{"compound": "Ti4WMo3C4", "space_group": "R3m", "method": "vdW-DF-cx", "D(E) averaged from about 0.4 eV below to about 0.4 eV above EF [states/eV per atom]": 0.735}
{"compound": "C54 TiGe2", "system": "under biaxial strain of -1% in the (100) plane", "method": "DFT-LDA", "remark": "without LO-TO splitting", "highest optical phonon frequency at Γ [cm^-1]": 338}
{"compound": "Ba3Eu3Ca2Mg4", "space_group": "I4/mmm", "method": "DFT (PBEsol)", "remark": "not the ground state", "magnetization M [Bohr magnetons per atom]": 1.85}
{"compound": "2H-SnS2", "space_group": "P-3m1", "system": "under biaxial strain of -1.5% in the (0001) plane", "method": "rev-vdW-DF2", "minimum optical phonon frequency ω_min at the Γ point (imaginary modes negative) [cm^-1]": 200.4, "directionally averaged lattice thermal conductivity κL at 300 K [W/m·K]": 11.30, "basal-plane (⊥ c) lattice thermal conductivity at T = 300 K [W/m·K]": 15.87, "c-axis component of the lattice thermal conductivity tensor at 300 K [W/m·K]": 2.148, "κl,avg (300 K, no isotope scattering) [W/m·K]": 11.57, "experimental value": "SnS2 (P-3m1): thermal conductivity 3.45 W/(m K) (nanostructure, 16 nm, in the basal plane, 295 K, microfabricated thermoelectric measurement platform)"}
{"compound": "chalcopyrite GaAlN2", "method": "DFT (PBEsol)", "cell volume per atom [Å³ per atom]": 10.9}
{"compound": "GeC", "space_group": "R-3m", "method": "PBEsol+D3(BJ)", "cell volume per atom [Å³ per atom]": 12.1}
{"compound": "Rb2BaSn2Te4", "space_group": "C2/m", "method": "r2SCAN+SOC", "theoretical electronic band gap [eV]": 0.82}
{"compound": "ZrAg5Sb", "space_group": "P4/mmm", "method": "PET-MAD-S 1.6 (machine-learned potential)", "cell volume per atom [Å³ per atom]": 20.9}
{"compound": "Ga2NAs", "space_group": "R3m", "system": "under 3 GPa pressure", "method": "DFT (PBEsol)", "theoretical electronic band gap [eV]": 0.00}
{"compound": "Hf2ZrIr6Pt3", "space_group": "C2/m", "method": "SevenNet-0 (machine-learned potential)", "cell volume per atom [Å³ per atom]": 15.9}
{"compound": "Y3PdCd2", "space_group": "P4/mmm", "method": "r2SCAN meta-GGA", "cell volume per atom [Å³ per atom]": 24.4}
{"compound": "β-PbO", "space_group": "Pbcm", "method": "DFT (PBEsol)", "remark": "doubtful: it includes the strain energy of another functional's geometry", "formation energy from the elements [eV/atom]": -1.08, "experimental value": "formation enthalpy -217.3 kJ/mol (massicot, 298 K)"}
{"compound": "SiC", "space_group": "P3m1", "method": "DFT (PBEsol)", "remark": "without LO-TO splitting", "highest optical phonon frequency at Γ [cm^-1]": 922, "experimental value": "SiC (3C (zinc blende), F-43m): highest zone-centre phonon 797.5 cm⁻¹ (292 K, FTIR reflectance)"}
{"compound": "Ti3S2Te4", "space_group": "P3m1", "method": "BEEF-vdW", "remark": "doubtful: the average over energy may be far from the value at the Fermi level itself, and can even change the other way", "D(E) averaged from about 0.2 eV below to about 0.2 eV above EF [states/eV per atom]": 0.523}
{"compound": "In3Ga2As2Bi3", "space_group": "R3m", "method": "DFT (PBEsol)", "polycrystalline shear modulus in the Voigt-Reuss-Hill approximation [GPa]": 18.45, "modulus of elasticity (Hill average) [GPa]": 48.63, "elastic constant C11 [GPa]": 71.44, "elastic constant C12 [GPa]": 34.61, "elastic constant C13 [GPa]": 27.54, "elastic constant C33 [GPa]": 77.97}
{"compound": "CoPdAgIn", "space_group": "Pmmm", "system": "fixed PtPdAgIn cell", "method": "r2SCAN meta-GGA", "magnetization M [Bohr magnetons per atom]": 0.46}
{"compound": "LaCuIn", "space_group": "P63/mmc", "method": "MACE-MPA-0 (machine-learned potential)", "compression modulus [GPa]": 49}
{"compound": "B4P2BiSb", "space_group": "P-4m2", "method": "HISS", "minimum optical phonon frequency ω_min at the Γ point (imaginary modes negative) [cm^-1]": 98.87}
{"compound": "CrMoPt8", "space_group": "P4/m", "method": "DFT (PBEsol)", "minimum optical phonon frequency ω_min at the Γ point (imaginary modes negative) [cm^-1]": 85.07}
{"compound": "Hg3Al3S3I2Br", "space_group": "P31m", "method": "SOGGA", "formation energy from the elements [eV/atom]": -0.61}
{"compound": "Sn3SeS5", "space_group": "P3m1", "system": "+1.5% biaxial strain in the (0001) plane, other dimensions held", "method": "r2SCAN+D3(BJ)", "E_strain [meV/atom]": 5.272, "mean in-plane stress σ∥ (positive = tensile) [GPa]": 2.312}
{"compound": "Al3InSb4", "space_group": "P-43m", "method": "r2SCAN meta-GGA", "density [g/cm3]": 4.606, "average nearest-neighbor distance ⟨dNN⟩ [angstrom]": 2.700, "lattice constant a [angstrom]": 6.267, "mean bond length at the In site for 4-fold coordination [angstrom]": 2.803, "mean bond length at the Al site for 4-fold coordination [angstrom]": 2.685}
{"compound": "Mg2Y2LuIn", "space_group": "P-3m1", "method": "MACE-MPA-0 (machine-learned potential)", "θD from elastic constants [K]": 251.2}
{"compound": "Sr2Na2AsPO8", "space_group": "Amm2", "method": "DFT (PBEsol)", "cell volume per atom [Å³ per atom]": 14.5}